According to LDA, delta′-niobium nitride(10-10) surface (film 5.1 angstroms in thickness) has a γ<sub>surf</sub> of 2.68 J/m². According to PBE+D3(BJ), trigonal AsBrZr (space group P3m1, No. 156) has a lattice constant a of 3.769 angstrom, a lattice parameter c of 6.195 angstrom, a ρ of 5.362 g/cm^3, an avg. NN distance r<sub>NN</sub> of 2.686 angstrom and a mean interlayer d-spacing of 6.195 angstrom. At the MS2 level, trigonal Cd<sub>2</sub>HgS<sub>2</sub>Se(11-20) surface (space group P3m1, No. 156) (film 6.4 angstroms in thickness) (remark: doubtful: it includes the strain energy of another functional's geometry) shows a γ<sub>surf</sub> of 0.34 J/m². According to r2SCAN, V substituting for Sn (site 1 of 2) in Sn3GeO8 (space group Cmmm) (1 in 6) has a total spin magnetic moment of the cell of 1 μB and a largest local magnetic moment (spin contribution) of 1.010 μB. At the WC level, monoclinic calcium diantimonide(010) surface (space group P2<sub>1</sub>/m, No. 11) (film 6.4 angstroms in thickness) (remark: doubtful) shows an electronic DOS in a window of about ±0.2 eV centered on the Fermi energy of 0.805 states/eV per atom. According to PBEsol, a substitutional palladium impurity at the silver site (PdAg) in cubic AgCu<sub>4</sub>Sm (space group F-43m, No. 216) (substituted fraction x = 1/4) (remark: not the ground state) has a substitutional energy of -0.56 eV. According to r2SCAN+rVV10, an atomically thin sheet of rhombohedral NbSSe (space group R3m, No. 160) (number of layers: 2) (remark: doubtful) has a work function Φ of 6.05 eV. At the WC level, a neutral vacancy on the germanium sublattice (VGe) (site 11 of 11) in triclinic Ge<sub>11</sub>Si (space group P1, No. 1) (supercell size: 24 atoms, chemical potential limit: Si-rich) (remark: doubtful: it includes the strain energy of another functional's geometry) shows an E<sub>form</sub> of 2.46 eV. At the MACE-MPA-0 (machine-learned potential) level, rhombohedral Al<sub>4</sub>GaP<sub>5</sub>(11-20) surface (space group R3m, No. 160) (film 3.9 angstroms in thickness) shows a γ<sub>surf</sub> of 0.74 J/m². According to PBEsol, Ir3Co7 (space group P3m1) has a lattice constant a of 2.600 angstrom and a lattice parameter c of 20.15 angstrom. At the PBE level, the (11-20) surface of GeSi3 (space group P3m1) (3.8 Å film, hydrogen-capped) shows a theoretical band gap of 3.01 eV. At the PBE level, rhombohedral CHf<sub>2</sub>N<sub>4</sub>Ti<sub>3</sub> (space group R3m, No. 160) shows an electronic DOS in a window of about ±0.4 eV centered on the Fermi energy of 0.351 states/eV per atom. At the PBEsol level, rhombohedral iron(III) fluoride (remark: not the ground state; doubtful) shows a theoretical gap between the highest occupied and lowest unoccupied levels of 0.192 eV. At the HSE06 level, monoclinic Sb<sub>4</sub>SeTe<sub>5</sub>(010) surface (space group C2/m, No. 12) (film 4.2 angstroms in thickness) shows a theoretical smallest valence-to-conduction band gap at the same k-point of 1.815 eV. At the PET-OMat-S (machine-learned potential) level, Pb4SeTe3 (space group P4/mmm) shows a ΔE<sub>f</sub> of -0.44 eV per atom. According to mBJ, a substitutional gallium impurity at the zinc site (GaZn) (site 2 of 4) in monoclinic Mg<sub>3</sub>O<sub>8</sub>Zn<sub>5</sub> (space group Cm, No. 8) (substituted fraction x = 1/10) has a theoretical largest spacing between adjacent energy levels near the Fermi level of 3.041 eV and a theoretical gap between the highest occupied and lowest unoccupied levels of 0.000 eV. According to PBE, tetragonal CaHfO<sub>2</sub>Te(100) surface (space group I4mm, No. 107) (film 3.8 angstroms in thickness) has a VBM depth below vacuum of 4.33 eV. According to PBEsol, Cr substituting for W in a sheet of WSSe (25% Cr) (remark: doubtful) has an EA of 3.88 eV. At the PBEsol+SOC level, hcp cadmium(0001) surface (film 5.6 angstroms in thickness) shows an electronic DOS in a window of about ±0.2 eV centered on the Fermi energy of 0.320 states/eV per atom. According to PBEsol, trigonal Ga<sub>2</sub>InO<sub>6</sub>Sc (space group P-3m1, No. 164) has a theoretical largest spacing between adjacent energy levels near the Fermi level of 1.878 eV and a theoretical gap between the highest occupied and lowest unoccupied levels of 1.878 eV. According to GFN1-xTB (tight binding), zinc-blende InAs (space group F-43m) has a polycrystalline P-wave velocity of 3.536 km/s, a transverse wave speed c<sub>T</sub> in a polycrystalline solid of 1.520 km/s and a Debye temperature from elastic wave velocities of 168.1 K. Experiment gives it a longitudinal speed of sound of 4.35 km/s, a transverse speed of sound of 2.35 km/s and a Debye temperature of 247 K (zinc blende). At the PET-MAD-S 1.6 (machine-learned potential) level, orthorhombic Si<sub>3</sub>Sn (space group Fmm2, No. 42) shows a volume of 24.8 Å³ per atom. According to r2SCAN+D3(BJ), Sb2SeTe2 (space group R3m) has a volume of 30.6 Å³ per atom. Experimentally, Sb2SeTe2 (R-3m) has a volume of 30.32 Å³/atom (302 K, diffraction). According to PBEsol, a neutral vacancy on the zinc sublattice (VZn) (site 1 of 5) in monoclinic HgSe<sub>6</sub>Zn<sub>5</sub> (space group Pm, No. 6) (24-atom simulation cell) has a theoretical largest spacing between adjacent energy levels near the Fermi level of 0.805 eV and a theoretical gap between the highest occupied and lowest unoccupied levels of 0.000 eV. At the HSE06@PBE level, α-gallium nitride(10-10) surface (film 11.2 angstroms in thickness) shows a theoretical band gap of 2.64 eV. In experiments on bulk GaN (P63mc), the band gap is 3.42 eV (direct). According to PBEsol, bcc Fe (space group Im-3m) has a lattice constant a of 2.788 angstrom, a ρ of 8.561 g/cm^3, an avg. NN distance r<sub>NN</sub> of 2.414 angstrom and a minimum atomic pair distance r<sub>min</sub> of 2.414 angstrom. When it is measured, a = 2.866 Å (bcc, polycrystal, 298 K, high-purity vacuum-melted iron) and the density is 7.86 g/cm³ (bc cubic, 293 K). At the PBEsol level, a (110) slab of NiW (thickness t ≈ 9 Å) shows a lattice constant a of 3.690 angstrom, a lattice constant b of 3.747 angstrom, an avg. NN distance r<sub>NN</sub> of 2.545 angstrom and a separation of the outermost nuclei along the surface normal of 7.356 angstrom. At the PBEsol level, the (010) surface of Cd2ZnSeTe2 (space group Imm2) (8.7 Å film) shows a VBM depth below vacuum of 5.16 eV. According to PBE, the (010) surface of ZrTiSi2 (space group Pmc21) (5.2 Å film) has an electronic DOS in a window of about ±0.2 eV centered on the Fermi energy of 1.218 states/eV per atom. At the HSE06@PBE level, hexagonal SSeSn (space group P6<sub>3</sub>mc, No. 186) shows a theoretical smallest valence-to-conduction band gap at the same k-point of 1.578 eV. According to PBE, the (010) surface of GaAl4As5 (space group Cm) (6.0 Å film) has an EA of 4.93 eV. At the r2SCAN+rVV10 level, a substitutional arsenic impurity at the selenium site (AsSe) (site 1 of 2) in hexagonal MoSSe (space group P-6m2, No. 187) (substituted fraction x = 1/12) shows a theoretical largest spacing between adjacent energy levels near the Fermi level of 0.320 eV and a theoretical gap between the highest occupied and lowest unoccupied levels of 0.000 eV. In the lab, MoSSe (P3m1) shows an optical gap of 1.78 eV (film, 1 layer, 0 K, photoluminescence of the neutral exciton).